Simulation summary

beta-beryllium oxide, +2.4% biaxial strain in the (001) plane by HSE -> calculated band gap 8.76 eV [observed: unstrained BeO (wurtzite, P63mc): band gap 10.6 eV]
AuCu₂Na₃C₆ [C2/m] by SOGGA11 -> formation energy 0.35 eV/atom
InLuN₂ [I4₁/amd] by GGA-PBEsol -> shear modulus (Hill average) 108.9 GPa, Young's modulus (Hill average) 271.6 GPa, elastic constant C11 301.7 GPa, elastic constant C12 95.66 GPa, elastic constant C13 126.1 GPa
Pd₄Sr₄Sb₃As [Imm2] by r²SCAN (remark: doubtful) -> density of states within about 0.4 eV of the Fermi level 0.608 states/eV per atom
PdCaSi [P4/nmm] by r²SCAN -> resistivity times mean free path, ρλ (along c) 31.27 10⁻¹⁶ Ω m²
Mn₃CoB₂ [Fmm2] by r²SCAN -> formation energy -0.25 eV/atom
ErVO4 [I41/a] by GGA-PBEsol -> volume 11.4 Å³/atom [observed: ErVO4 (I41/amd): volume 13.17 Å³/atom (diffraction)]
Al₃GaAsP₂Sb [Amm2] by LDA+SOC (remark: doubtful: the gap is so narrow that the bands may be crossed or inverted) -> calculated band gap 0.09 eV
AuCs₄HCl₂ [P2/m], +0.5% uniaxial strain along [010] by r²SCAN -> energy relative to the unstrained cell 0.034 meV/atom, uniaxial stress, positive in tension 0.050 GPa
ScHfRuCo [F-43m] by HSE -> volume 15.9 Å³/atom
Sc2CuAgSe4 [Cm], at 6 GPa by r²SCAN (remark: doubtful) -> static dielectric constant 17.1
ZnHg₂MgTe₄ [R3m] by PET-OMAD-S (machine-learned potential) -> volume 32.6 Å³/atom
In₂RaBr₆ [R3] by rev-vdW-DF2 (remark: doubtful: it includes the strain energy of another functional's geometry) -> formation energy -1.38 eV/atom
AgAuZnLa [R3m] by HSE -> volume 22.6 Å³/atom
PdCaO₃ [R3̄] by HSE -> volume 12.5 Å³/atom
Mo₂TaSi₆ [C222] by MACE-MPA-0 (machine-learned potential) -> shear modulus (Hill average) 168.7 GPa, Young's modulus (Hill average) 417.4 GPa, Poisson's ratio (Hill average) 0.237, longitudinal speed of sound in a polycrystal 8.229 km/s, transverse speed of sound in a polycrystal 4.830 km/s, elastic Debye temperature 664.3 K
Al₃P₂As [I4̄m2], +3% biaxial strain in the (001) plane by HSE -> calculated smallest direct gap 2.420 eV
Ga₂AgCuSe₄ [I4̄] by HSE -> energy of mixing from CuGaSe2 and AgGaSe2 in the I-42d structure 9.627 meV/atom
LaSeO [Cmce] by r²SCAN -> density 6.162 g/cm³, mean distance to the nearest neighbour 2.400 Å, lattice constant a 13.62 Å, lattice constant b 6.088 Å, lattice constant c 6.083 Å, mean distance from La to its 4 nearest neighbours 2.433 Å
Lu₂LiO₃H [Immm] by GGA-PBEsol -> lowest optical phonon at the zone centre (negative if imaginary) 77.88 cm⁻¹, mean electronic relative permittivity 5.318, long-wavelength refractive index (mean over directions) 2.306
In₂LaKI₅Cl [P1] by GGA-PBEsol (remark: doubtful) -> electron effective mass 3.88 m_e
Zr₂BC [Amm2] by PET-MAD-S 1.6 (machine-learned potential) -> bulk modulus 180 GPa
In₂PAs [P2₁/m] by HSE -> calculated smallest direct gap 0.938 eV
CsLi2Sb [Pmmn] by r²SCAN -> formation energy -0.71 eV/atom
Pd₅Ti₃ [P4/mmm] by GGA-PBEsol -> volume 15.0 Å³/atom
orthorhombic tridymite (SiO2) [C2221], -1% biaxial strain in the (001) plane by r²SCAN (remark: without LO-TO splitting) -> highest zone-center phonon 1260 cm-1 [observed: unstrained SiO2 (P42/mnm): highest zone-centre phonon 966.2 cm⁻¹ (Raman)]
ScZn₃S₄ [Cmmm], on the lattice of Mg3ScS4 by vdW-DF-C09 -> calculated band gap 0.00 eV
CaMgTe2 [R-3m] by GGA-PBEsol -> volume 28.4 Å³/atom
GeSiN₂O [Cm] by GGA-PBEsol -> lowest optical phonon at the zone centre (negative if imaginary) 209.5 cm⁻¹, mean lattice thermal conductivity at 300 K 60.83 W/(m K), mean lattice thermal conductivity at 300 K with a single isotope of each element 64.85 W/(m K)
BaLaAuO4 [I4mm] by HSE -> formation energy -1.88 eV/atom
CdAu₂GeTe₄ [I4̄2m] by GGA-PBEsol -> density of states within about 0.2 eV of the Fermi level 0.148 states/eV per atom, shear modulus (Hill average) 14.79 GPa, Young's modulus (Hill average) 40.54 GPa, elastic constant C11 65.28 GPa, elastic constant C12 46.72 GPa, elastic constant C13 46.72 GPa
Ge₇C [Pmm2] by GGA-PBEsol -> bulk modulus 81 GPa